DFT results

Formula, Symmetry, System, Method, Remark, Result, experiment
SnGe2SiO8, P2/m, "+1% biaxial strain in the (001) plane, other dimensions held", DFT (PBEsol), -, lowest optical phonon at the zone centre (negative if imaginary) 140.9 cm⁻¹; mean electronic relative permittivity 4.368; long-wavelength refractive index (mean over directions) 2.090, -
NbTi3O8, C222, +3% shear strain between [100] and [010], CHGNet 0.3.0 (machine-learned potential), -, energy relative to the unstrained cell 0.510 meV/atom; shear stress 0.466 GPa, -
CuIr, P-6m2, on the lattice of NiCu, DFT (PBE), -, "resistivity times mean free path, ρλ (in the basal plane) 5.311 10⁻¹⁶ Ω m²; resistivity times mean free path, ρλ (along c) 7.537 10⁻¹⁶ Ω m²", -
Sr2TiFeO6, Fm-3m, -, r2SCAN meta-GGA, "doubtful: the run may have ended in a false, metastable or unconverged electronic or spin state", density of states within about 0.2 eV of the Fermi level 0.403 states/eV per atom; spin polarisation near the Fermi level -44.41 %; largest spin moment on one atom 2.209 μB, -
BiScO3, P4mm, -, MACE-MPA-0 (machine-learned potential), -, volume 15.3 Å³ per atom, BiScO3 (C2): volume = 13.73 Å³/atom (diffraction)
Sn2RbCsBr6, P4/mmm, -, LAK, doubtful: it includes the strain energy of another functional's geometry, energy of formation -1.45 eV per atom, -
Zn5Ca, P6/mmm, -, r2SCAN meta-GGA, -, density of states within about 0.2 eV of the Fermi level 0.305 states/eV per atom, -
WZrRb2Cl6, P-3m1, -, MACE-MPA-0 (machine-learned potential), doubtful: it relaxed to a cell whose proportions differ from the given one's by over 8%, energy of formation -1.34 eV per atom, -
AlGaMn4C4, C2/m, on the lattice of Mn4GaAlB4, WC, -, net moment 0.57 μB per atom, -
Ni3CoGe2Si2, Pm, +1.6% biaxial strain in the (010) plane, r2SCAN meta-GGA, -, density of states within about 0.2 eV of the Fermi level 0.297 states/eV per atom, -
NiPdSi2, Pmn21, +0.5% uniaxial strain along [001], r2SCAN meta-GGA, "doubtful: the average over energy may be far from the value at the Fermi level itself, and can even change the other way", density of states within about 0.2 eV of the Fermi level 0.278 states/eV per atom, -
wurtzite zinc sulfide, P63mc, -, DFT-LDA, -, lowest optical phonon at the zone centre (negative if imaginary) 70.42 cm⁻¹; mean electronic relative permittivity 6.054, ZnS (phase not stated): electronic permittivity = 5.2 (optical dielectric constant)
PbSnTe2, R-3m, -, r2SCAN meta-GGA, -, calculated smallest direct gap 0.607 eV, -
Sr2TiRuO6, I4/m, +1% biaxial strain in the (100) plane, r2SCAN meta-GGA, -, calculated band gap 0.00 eV, -
NaCl-type hafnium carbide, -, "+2% uniaxial strain along [001], other dimensions held", PET-MAD-S 1.6 (machine-learned potential), -, lowest optical phonon at the zone centre (negative if imaginary) 349.4 cm⁻¹, -
TiLa2Ca, P-3m1, on the lattice of CaLa2Zr, DFT (PBE), -, mean distance to the nearest neighbour 3.354 Å; mean distance from the Ti site to its 12 nearest neighbours 3.430 Å, -
Sn4Pb9Si3, P3m1, -, MACE-MPA-0 (machine-learned potential), without LO-TO splitting, top optical phonon 265 cm⁻¹, -
GaIn3Se4, P3m1, -1.5% uniaxial strain along [1-100], PBE+D3(BJ), -, mean transverse strain 0.370 %, -
CsCl-type AgLa, -, -, PET-OMat-S (machine-learned potential), without LO-TO splitting, top optical phonon 95 cm⁻¹, -
GeBr4, P-43m, +3% biaxial strain in the (001) plane, rev-vdW-DF2, -, volume 36.8 Å³ per atom, "unstrained GeBr4 (P21/c): volume = 34.68 Å³/atom (93 K, diffraction)"
CuScO2 (copper scandium oxide), R3m, on the lattice of CuGaO2, DFT (PBEsol), -, mean distance to the nearest neighbour 1.938 Å; mean distance from the Sc site to its 4 nearest neighbours 1.981 Å, -
CsCl-type cobalt aluminide, -, -, DFT (PBE), -, elastic constant C44 142.5 GPa; Poisson's ratio (Hill average) 0.247; longitudinal speed of sound in a polycrystal 7.298 km/s; transverse speed of sound in a polycrystal 4.229 km/s; elastic Debye temperature 617.8 K, "Debye temperature = 630 K (calorimetric, adiabatic low-temperature calorimetry)"
Li2NaF3, Immm, at 4.5 GPa, DFT (PBEsol), -, volume 9.1 Å³ per atom, -
SnInLa4Si4, P4/m, at 4.5 GPa, r2SCAN meta-GGA, -, volume 24.0 Å³ per atom, -